crystal  experiment  functional  remark  top optical phonon [cm-1]
rock-salt quicklime  highest zone-centre phonon 311 cm⁻¹  LDA  without LO-TO splitting  291